Formula, Symmetry, Case, Theory, Average volume per atom [Å3/atom], experimental value
tetragonal Sr₂HfSnSe₆, P4/mmm, at p = 2.5 GPa, DFT-PBE, 28.5, -
monoclinic HfTi₂GeO₈, P2/m, -, MACE-MPA-0+D3(BJ) (machine-learned potential), 10.8, -
orthorhombic Sc₂InGaN₄, Pmmm, -, DFT-PBEsol, 11.2, -
rhombohedral Hg₂TeS, R3̄m, -, DFT-PBEsol, 23.8, -
trigonal Mo₄Cr₄CN₇, P3m1, "(0001) biaxial strain, ε = -1%", MACE-MPA-0 (machine-learned potential), 9.1, -
hexagonal TaW₅N₆, P6̄m2, -, vdW-DF-cx, 10.3, -
ScGaAl2O6, R3, +3% biaxial strain in the (0001) plane, CHGNet 0.3.0 (machine-learned potential), 10.2, -
anti-NiAs-type rhodium monoboride, -, -, DFT-PBEsol, 10.0, -
tetragonal Ca₃Hg₂, P4/mbm, -, DFT-PBE, 30.9, -
tetragonal zirconium silicate, I4̄m2, -, RPBE, 11.8, ZrSiO4 (I41/amd): volume = 10.91 Å³/atom (diffraction)
orthorhombic CoNi₂B₃, Cmcm, -, DFT (r2SCAN), 7.8, -
hexagonal indium monotelluride, P6₃/mmc, uniaxial [112̄0] strain of +0.8%, PBE+D3(BJ), 35.6, unstrained InTe (Fm-3m): volume = 29.22 Å³/atom (diffraction)